Simulation summary

DFT (PBEsol) predicts that Na2YScSe3S (space group Pm, no. 6) has a calculated energy gap of 1.44 eV.
HSE06 hybrid DFT gives MgNb2O6 (space group C2/m) (on the lattice of MgV2O6) a calculated energy gap of 5.52 eV. Measurements on unstrained MgNb2O6 (Pbcn) find an optical gap of 4.2 eV (single crystal, 15 K, optical absorption edge).
TM predicts that InAsS4 (space group I-4, no. 82) has a calculated energy gap of 1.92 eV.
optPBE-vdW gives ZnPb2SnTe4 (space group P2/m, no. 10) a calculated energy gap of 0.00 eV.
DFT (PBEsol) predicts that zinc selenide (uniaxial strain ∥ [110]: +1%, transverse dimensions constant) has a calculated energy gap of 1.17 eV. In the lab, unstrained ZnSe (F-43m) shows a band gap of 2.58 eV (298 K, direct).
MS2 predicts that Si2CGe (space group I-42d, no. 122) has a calculated energy gap of 0.88 eV.
r2SCAN meta-GGA predicts that ScRhSe (space group F-43m, no. 216) (at the lattice parameters of ScRhTe) has a calculated energy gap of 0.00 eV.
DFT (PBEsol) predicts that ZnCd2C3N6 (space group C2/m) (+2% biaxial strain in the (010) plane, other dimensions held) has a calculated energy gap of 2.02 eV.
LAK gives PbFCl-type bismuth oxybromide a calculated energy gap of 2.86 eV. In experiments on it, the optical gap is 2.72 eV (powder, Kubelka-Munk plot, indirect (exponent 1/2), UV-vis diffuse reflectance).
HSE06 hybrid DFT predicts that Hf2BiN (space group P63/mmc) has a calculated energy gap of 0.00 eV.
DFT-LDA gives NaMgCuSe2 (space group P2/c) a calculated energy gap of 1.81 eV.
GW (G0W0 from r2SCAN) gives ordered Hf0.2Ti0.8S2 (space group C2/m, no. 12) (+0.8% (001) biaxial strain) a calculated energy gap of 1.01 eV.
DFT (PBEsol) predicts that CuAg (space group P4/nmm, no. 129) has a calculated energy gap of 0.00 eV.
HSE06 hybrid DFT predicts that MoNiRu (space group P-6m2, no. 187) (at the lattice parameters of MoNiCu) has a calculated energy gap of 0.00 eV.
AM05 predicts that Cs2LiTlCl6 (space group Fm-3m) has a calculated energy gap of 1.61 eV.
HSE06+D3(BJ) gives ordered Hf0.5Zr0.5S2 (space group P2/m, no. 10) a calculated energy gap of 1.69 eV.
r2SCAN meta-GGA predicts that PtPbBiO6 (space group P312, no. 149) (+2.4% biaxial (0001) strain at constant perpendicular cell length) has a calculated energy gap of 0.00 eV.
GW (G0W0 from PBE) gives AlP (space group P42/mnm) (+3% biaxial strain in the (100) plane) a calculated energy gap of 2.16 eV. When unstrained AlP (F-43m) is measured, the band gap is 2.45 eV (300 K).
PBEsol+DMFT predicts that Ni2Cu2Al (space group I4/mmm) has a calculated energy gap of 0.00 eV.
r2SCAN+SOC gives In4N3As (space group P3m1, no. 156) a calculated energy gap of 0.00 eV.
HSE06 hybrid DFT gives LiRh2Si (space group Fm-3m, no. 225) a calculated energy gap of 0.00 eV.
DD-PBE0 predicts that MgLu2O4 (space group Cmce) has a calculated energy gap of 6.12 eV.
HLE17 gives Ca5NbO6 (space group C2/m) a calculated energy gap of 0.00 eV.
evGW0@PBEsol gives ordered AlTe0.25Se0.25S0.5 (space group R3m, no. 160) (external pressure of 1 GPa) a calculated energy gap of 1.23 eV.
WC gives Cu3Ni3Sn2 (space group Fmmm, no. 69) (-1.5% (100) biaxial strain) a calculated energy gap of 0.00 eV.
HSE06 hybrid DFT predicts that Cu3Au-type VPt3 (-1% axial strain in the [111] direction) has a calculated energy gap of 0.00 eV.
PBE0 predicts that löllingite-type ruthenium diarsenide (+3% axial strain in the [001] direction) (remark: doubtful: the k-points may have missed a band edge, or a crossing of bands) has a calculated energy gap of 1.73 eV. When unstrained RuAs2 (Pnnm) is measured, the optical gap is 0.8 eV (300 K, direct, approximate).
HSE06 hybrid DFT predicts that Mg2BeSTe2 (space group Imm2) has a calculated energy gap of 2.50 eV.
HSE06 hybrid DFT predicts that RbK4AuP2 (space group R-3m, no. 166) has a calculated energy gap of 1.67 eV.
HSE06 hybrid DFT predicts that FeRh4Ge3 (space group P4/mmm) (on the lattice of FeCo4Ge3) has a calculated energy gap of 0.00 eV.
HSE06 hybrid DFT gives Hf4RhCu (space group P4/mmm) a calculated energy gap of 0.00 eV.
DFT (PBEsol) predicts that Ba3SSe2 (space group Immm) has a calculated energy gap of 1.87 eV.